With GGA-PBE, we obtain for alpha-NiS [P6_3/mmc, hexagonal] a calculated band gap of 0.0 eV. Experiment gives it a band gap of 0.15 eV (hexagonal NiAs-type, low-temperature phase, single crystal, optical reflectivity).